Computed values

InS (indium monosulfide) (#12), under biaxial strain of +3% in the (010) plane, other dimensions fixed by PBE+D3(BJ) (remark: without LO-TO splitting) → highest optical phonon frequency at Γ 270 cm-1; vs experiment: unstrained InS (Pnnm): highest zone-centre phonon 317.6 cm⁻¹ (single crystal, 300 K, Raman scattering)